First-principles data

compound, space group, system, functional, remark, result, measured
(010) orthorhombic Mg2HfTe4 surface, Cmmm, slab: large, the study of adsorption in HSE06+D4 (starting from r2SCAN+rVV10's structures), -, energy of adsorption of CO from the D4-corrected HSE06 hybrid functional -0.89 eV, -
(111) monoclinic NaYBr4 surface, P2/c, -, r2SCAN, -, surface energy σ 0.2 J m⁻², -
BaWO4, P21/c, -, HSE06, -, volume 15 A^3/atom, -
monoclinic Cd2Sn2Sb3As, C2, -, HSE06, -, calculated VBM–CBM gap 0.2 eV, -
LiMg7Mo16O32, P1, -, r2SCAN+U, -, volume 12 A^3/atom, -
triclinic CdZn2Be2S5, P1, -, r2SCAN+rVV10, -, volume 18 A^3/atom, -
orthorhombic Ga3PSe3, C222_1, -, r2SCAN+rVV10, -, shear modulus of elasticity 32 GPa; elastic modulus 80 GPa, -
monoclinic KTl7U2O10, Cm, -, r2SCAN, -, net magnetic moment μ 0.0 μ_B/atom, -
NiV2O6, P-1, -, r2SCAN+U, -, formation enthalpy -2.1 eV atom⁻¹, -
tetragonal In12Ga4BiP15, P-4m2, -, r2SCAN, -, calculated density 4.84 g/cm³; cohesive energy 3.28 eV atom⁻¹, -
monoclinic Mg5Tc2N8, Pc, -, r2SCAN, -, volume 13 A^3/atom, -
tetragonal AgCd15Ge15BiAs32, P-4, -, HSEsol, -, calculated density 5.73 g/cm³; ΔE vs. competing phases 22 meV per atom, -
orthorhombic Ir2TeS3, Pnma, -, r2SCAN+rVV10, -, shear modulus of elasticity 64 GPa; elastic modulus 164 GPa, -
monoclinic Sr32PbGe7N32, C2, -, r2SCANh, -, calculated Eg (with SOC) 1.89 eV; calculated density 4.99 g/cm³; ΔE vs. competing phases 56 meV per atom, -
rhombohedral CsTiTe2, R-3m, -, r2SCAN+rVV10, -, volume 33 A^3/atom, -
BaSc8As4Se6, P2/m, -, PBEsol, -, formation enthalpy -1.6 eV atom⁻¹, -
orthorhombic LiMoO2, Cmc2_1, "neutral Mo vacancy, Mo-rich conditions", r2SCAN+U, -, ΔEf 2.0 eV, -
TiMoN2, P63/mmc, (10-13) surface, r2SCAN, -, surface energy σ 1.2 J m⁻², -
trigonal Mg10Hg2B18O39, P3m1, -, r2SCAN, -, calculated density 3.78 g/cm³; ΔE vs. competing phases 23 meV per atom; cohesive energy 6.10 eV atom⁻¹, -
trigonal MgCr2N3, P-3m1, -, r2SCAN, -, net magnetic moment μ 0.0 μ_B/atom, -
orthorhombic InAl2N3, Cmc2_1, -, G0W0 from r2SCAN, -, offset of the lowest direct bandgap above the fundamental bandgap in one-shot GW before excitonic corrections 0.00 eV, -
(13-1) monoclinic CuSn2As3 surface, Cc, -, r2SCAN+rVV10, -, surface energy σ 0.8 J m⁻², -
Na2TiMo3N6, P63/mcm, -, r2SCAN, -, net magnetic moment μ 0.0 μ_B/atom, -
monoclinic Zn4Be12PoSe15, Cm, -, r2SCANh, -, volume 19 A^3/atom, -
orthorhombic ZrNiSb, Pnma, temperature: 1600, "PET-MAD, by classical dynamics at 300 K", -, linear expansion coefficient α at 300 K from uMLIP molecular dynamics 11.5 ×10⁻⁶ K⁻¹, -
Y3Si4, Cmcm, (010) surface, r2SCAN+rVV10, -, work function 3.1 eV, -
monoclinic CuNb3O8, P2_1/m, -, r2SCAN+U+rVV10, -, calculated min. direct gap 1.61 eV, "CuNb3O8 (P21/c): smallest direct gap = 1.45 eV (powder, optical absorption edge)"
trigonal Ac2O3, P-3m1, -, HSE06, -, calculated min. direct gap 5.21 eV; calculated Eg (with SOC) 4.80 eV, -
orthorhombic Y2O2(CO3), Cmcm, (100) surface, r2SCAN, -, surface energy σ 0.8 J m⁻², -
monoclinic Y6RhSe5, C2/m, -, r2SCAN, -, formation enthalpy -1.9 eV atom⁻¹, -
PdPt4Ag5F2, P-3m1, -, r2SCAN, the magnetic order is undecided, maximum atomic magnetic moment μ_max 0.26 μ_B; volume magnetization μ0M 0.03 T; magnitude of the spin polarization at the Fermi level 26 %; magnetic energy difference ΔE = E_other − EFM (lowest-energy other order) 1 meV per magnetic atom, -
Na2Ge3P3, C2/m, -, r2SCAN, -, calculated density 3.28 g/cm³; ΔE vs. competing phases -21 meV per atom; cohesive energy 3.32 eV atom⁻¹, -